compound	space group	theory	maximum local moment m_max [Bohr magnetons]	Js [T]	magnitude of the spin polarisation of the Fermi-level density of states [%]	magnetic energy difference ΔE = E_other − EFM (lowest-energy other order) [meV per magnetic atom]	observed
B2 Fe4 Mn1 Si1	I4/mcm	r2SCAN	2.59	1.63	18	53	B2 Fe4 Mn1 Si1 (alloy, tetragonal Cr5B3 type, I4/mcm): saturation moment per atom 1.065 μB (5 K, SQUID magnetometry)